Calculated properties

PBEsol ΔSCF, scaled to measurement gives LaI₂F (#194) an estimated energy of Ce³⁺'s lowest 4f-5d absorption of 3.72 eV.